Computed values

compound & space group & system & method & remark & result & lab value \\
\hline
amorphous InGaZnO4 & - & In atom (bonded to 6 O; 3.44 Å from the defect) at an O vacancy holding one H (charge -1; as H on metal; the missing O was bonded to 2 Ga and 1 Zn; nearest metals Ga at 1.6 Å, Zn at 1.6 Å, Ga at 1.9 Å, Zn at 3.6 Å and Ga at 3.8 Å) & LAK on r²SCAN geometries & such values missed their lab check, which had only other elements; a learned potential made the glass; metals trap two of the electrons, and in HSE06 such forms are almost never as stable as charge +1; includes a lasting rearrangement of the glass; the sign means little, as η is near 1 & ¹¹⁵In nuclear quadrupole coupling constant (C_Q) -224 MHz & - \\
amorphous SiO2 with 4.1 OH per nm² & - & Al atom (in C2H6Al; bonded to 2 C, and to 2 O of the surface) of reacted AlHMe2 (split into C2H6Al (on O) and H (on Si)), coverage 0.69 per nm² & r²SCAN ΔSCF on r²SCAN+rVV10 geometries & its lab check passed, but had no case like this; one small patch, and a learned potential made the glass; the surface is metastable, as it has a lower form; its calibration, in a metal, may not carry over; other products may be lower & Al 2p3/2 BE (vs. E_vac of the adsorbate-free surface, one-point calibration to experiment) 79.15 eV & - \\
Ru(0001) slab with an ordered (2×2) overlayer of O adatoms in threefold hcp positions (¼ monolayer) & - & surface Ru atom (bonded to 9 Ru, and to S of the adsorbate; 1.2 Å below the adsorbate-free surface's top heavy atom; one of 2 alike) beside the adsorbed product of the step H2S → SH* + H* (H2S dissociates at a bond to H), coverage 0.99 per nm² & PBEsol ΔSCF on r²SCAN+rVV10 geometries & the product may have lower forms & Ru 3d5/2 core-level binding energy relative to EF (calibrated against one experimental peak) 279.71 eV; Ru 3d5/2 core-level shift with respect to the substrate line -0.28 eV & - \\
rutile-structured TiO2 with 2 scandium substituted for titanium and 1 missing oxygen atom per 8 formula units & - & lowest arrangement found, (110) film at 0% biaxial strain, space group Imm2, the ideal rutile cell's axes a ≤ b, single domain at 0 K and fixed strain & DFT-LDA & the same calculation in r2SCAN+rVV10 missed its lab check; for one orientation of the dopants; undoped rutile TiO2 comes out much too soft & out-of-plane dielectric constant between fields of ±1 MV/cm 20.9; polarisation response to a 1 MV/cm field normal to the film, in the less polarisable sense 1.71 μC/cm2; energy-storage density W at 1 MV/cm normal to the film in the stiffer sense 0.84 J/cm³ & - \\
SiH2(NHtBu)2 adsorbed on fluorinated monoclinic ZrO2(-111), with 18.0 F per nm² & - & coverage 0.75 per nm², intact & r²SCAN+rVV10 & the surface is metastable, as it has a lower form; a bond of the surface opens & net Bader charge of the adsorbate 0.20 e; shift in the local vacuum level above the surface upon adsorption -0.68 eV & - \\
SiO2 on Si(110) (model 2) & - & Si atom (bonded to 4 Si at 2.35 to 2.36 Å; 9.5 Å into the Si from the interface) in a stack & HSE06 ΔSCF & atoms' shifts narrowly missed their lab check; one small model of the interface; the frozen core made Si's shifts 12% too large in test molecules & Si 2p binding energy shift relative to the average inside the Si layer 0.01 eV & - \\
zircon-type ZrSiO4 & - & fluorine substitutional on oxygen & r²SCAN with HSE06 band edges & this method missed its lab check & highest stable defect charge state 1 e; minimum stable charge q_min -1 e & - \\
BuPO3H2 adsorbed on bare Co(0001) & - & coverage 0.68 per nm², intact & r²SCAN+rVV10 & - & shortest O_ads–Co_surf bond distance 2.12 Å; largest P-O bond length change, adsorbed minus free molecule 0.060 Å; largest O-H bond length change, adsorbed minus free molecule 0.031 Å; largest P-C bond length change, adsorbed minus free molecule -0.011 Å & - \\
Gd-doped layered hexagonal AlN (33.3% of cation sites, layers held flat) & - & clamped to the wurtzite phase's (0001) plane at 0% biaxial strain, one quasi-random Al32Gd16N48 cell & GGA-PBEsol & not checked against measurements & energy relative to the wurtzite film 342.7 meV per formula unit & - \\
dimer-reconstructed (100) face of Si0.5Ge0.5 with OH bound to each dimer's silicon atom and H to its germanium partner, alternating sides along the row & - & etch step (*Ge)(*GeH)(*Si)Si(OH) + HF(g) + HF(g) → (*Ge)(*GeH)SiF(OH) + *SiH + HF(g) (HF breaking the Si-Si back bond, with a second HF as the proton's relay), at the Si that starts bonded to O at 1.66, Si at 2.36, Ge at 2.40 and Ge at 2.47 Å, whose 2.36 Å bond breaks, 1.22 nm² cell & HSE06-D3(BJ)//r²SCAN+rVV10 with a ωB97M-V cluster correction & not checked against measurements; one random arrangement of the alloy & E_coads (both molecules before reaction, negative when bound) -1.32 eV; energy of the separated products relative to the separated reactants -0.96 eV; ΔE_rxn from isolated reactants to adsorbed products (before desorption) -1.41 eV & - \\
CHNH* dissociation into CH* and NH* on the Al/Rh-terminated RhAl(110) surface & - & - & harmonic transition-state theory on optB88-vdW//rev-vdW-DF2 & the same calculation in rev-vdW-DF2 missed its lab check on barriers & log10 of the forward rate constant in s⁻¹ at 200 °C -0.5; log10 of the forward rate constant in s⁻¹ at 300 °C 1.9; log10 of the forward rate constant in s⁻¹ at 400 °C 3.6; log10(k_rev/s⁻¹) at 300 °C, per site at unit coverages 1.9 & - \\
Pca2₁ Hf0.5Zr0.5O2 with 6.25% La on cation sites, compensated by vacancies on 1.56% of O sites & - & (111) film at -2% biaxial strain, one quasi-random Hf15Zr15La2O63 cell & HSE06 on r²SCAN+rVV10 geometries & not checked against measurements & calculated bandgap (counting any defect levels) 5.08 eV & - \\
SiH3(NiPr2) adsorbate on the clean (110) surface of molybdenum & - & coverage 0.89 per nm², intact & vdW-DF2 & at best metastable, as a reacted form is lower in r2SCAN+rVV10 & shortest Si_ads–Mo_surf bond distance 2.63 Å & - \\
(113)-oriented TiSi2 surface & No. 70 & outer planes as cut: Si/Ti/Ti/Si at depths of 0.0/0.2/0.8/1.0 Å, axes: 4.8 × 8.3 × 8.5 Å & RPBE//rev-vdW-DF2 & not checked against measurements; the surface reconstructs far from this termination & work function φ 3.97 eV & TiSi2 (Fddd): work function = 4.53 eV (photoemission in ultrahigh vacuum) \\
gaseous MoCl3(OEt)⁻ & - & quartet, anion of: trichloro(ethoxo)molybdenum & PBE0-D3(BJ)//ωB97X-D3(BJ) & the doublet is spin-contaminated, so the true gap may differ much & ΔEel(quartet → doublet) 0.53 eV & - \\
a-TiO2 & - & reaction Ti-O + H2O → Ti-OH + H-O of one molecule with one Ti-O bond, lowest found in a search over such bonds & r²SCAN on r²SCAN+rVV10 geometries & barely checked against measurements; a learned potential made the glass; probably about 0.2 eV too low, to judge by coupled cluster on molecules; the search is unsure in glasses with a metal; the attacked bond doesn't fully break & TS energy (relative to the isolated molecule and bare glass) -0.17 eV & - \\
gas-phase reaction LaI3 + H2O → LaI2(OH) + HI & - & - & transition-state theory on r²SCAN-D4//PBE0-D3(BJ) & not checked against measurements; the saddle lies below the separated products; the reactants first form a complex; the barrier from the reactants' complex may be much higher & log10 of the rate per molecule in s⁻¹ at a co-reactant partial pressure of 100 Pa and 200 °C 4.3; log10 of the rate per molecule in s⁻¹ at a co-reactant partial pressure of 100 Pa and 300 °C 4.3; log10 of the rate per molecule in s⁻¹ at a co-reactant partial pressure of 100 Pa and 400 °C 4.2 & - \\
unsupported 3-cation-layer HfO2 (110) slab cleaved from the centrosymmetric orthorhombic Pbcn phase & - & indexed on a 4.9 × 5.7 × 5.2 Å cell, bare & LDA on r²SCAN+rVV10 geometries & not checked against measurements & surface energy σ (mean of both faces) 1.61 J m⁻²; excess energy over the monoclinic bulk crystal (space group P21/c) 839.4 meV per cation; E_rel of the parent crystal (reference: bulk monoclinic P21/c) 184.9 meV per cation; magnitude of the vacuum-level step across the film 0.00 eV & - \\
Si-terminated TiSi(210) (lattice constants b < c < a) with adsorbed SiCl4 & - & - & detailed balance with unit sticking on rev-vdW-DF2 & this method missed its lab check on binding energies & base-10 logarithm of the desorption rate constant in s⁻¹ at 200 °C 10.4; base-10 logarithm of the desorption rate constant in s⁻¹ at 300 °C 11.2; base-10 logarithm of the desorption rate constant in s⁻¹ at 400 °C 11.8 & - \\
CH3N(CH2)CH2CH2N(CH3)CH3* → CH3N(CH)CH2CH2N(CH3)CH3* + H* on Al/Ni-terminated NiAl(110) & - & - & RPBE//rev-vdW-DF2 & not checked against measurements & surface reaction energy ΔE, each adsorbate in its own cell 0.36 eV & - \\
dissociative electron ionisation of an isolated IrCl(PF3) molecule into IrCl⁺, neutral PF3 and 2 outgoing electrons & - & - & r²SCAN-D4//ωB97X-D3(BJ) & not checked against measurements & thermodynamic threshold (T = 0 K) 11.66 eV & - \\
amorphous oxide with a metal composition of In:Ga:Zn = 1:1:4 & - & interstitial H (charge 0; with a neutral H atom or a hole on O) & LAK on r²SCAN geometries & not checked against measurements; a learned potential made the glass; such forms are almost never the stable ones; most sites ionize in HSE06 & standard deviation of the full EPR spectrum due to In, Ga and H hyperfine coupling, averaged over 8 sites 14.8 mT; total In, Ga and H hyperfine broadening of the ESR signal (1σ), lowest of 8 sites 11.4 mT; standard deviation σ of the entire electron paramagnetic resonance spectrum due to indium, gallium and hydrogen hyperfine splittings, largest of 8 sites 22.0 mT; SD (1σ) of the rms width of the whole EPR hyperfine pattern (In, Ga and H nuclei, 8 sites) 3.7 mT & - \\
gas-phase reaction GeF3Cl → GeF2Cl + F & - & - & PBE0-D3(BJ) & - & Ge-L bond length in the reactant (L = leaving ligand, bound through F) 1.693 Å; summed Wiberg-Mayer bond order to the departing ligand 0.70; relaxed bond force constant k_relaxed for the bond that dissociates 518 N/m; net charge on the dissociating ligand in the undissociated reactant from Bader analysis -0.69 e; electronic dissociation energy with fragments kept at their geometries in the reactant 507 kJ/mol & - \\
Pca2₁ HfO2 with 12.5% Yb on cation sites, compensated by vacancies on 3.12% of O sites & - & stress-free, one quasi-random Hf28Yb4O62 cell & GGA-PBEsol & - & mean static dielectric constant at fixed strain 23.4; static dielectric constant for E ∥ a (long axis), clamped cell 20.1; ε22^S (static) 23.6; static dielectric constant along the polar c axis at fixed strain 26.6 & - \\